olivine-type Ca2GeO4 by an estimate of Ce³⁺'s light (PBEsol ΔSCF and a learned potential's force constants) -> estimated Stokes shift of Ce³⁺ 0.42 eV, estimated width of each of Ce³⁺'s two emission bands at 300 K 272 meV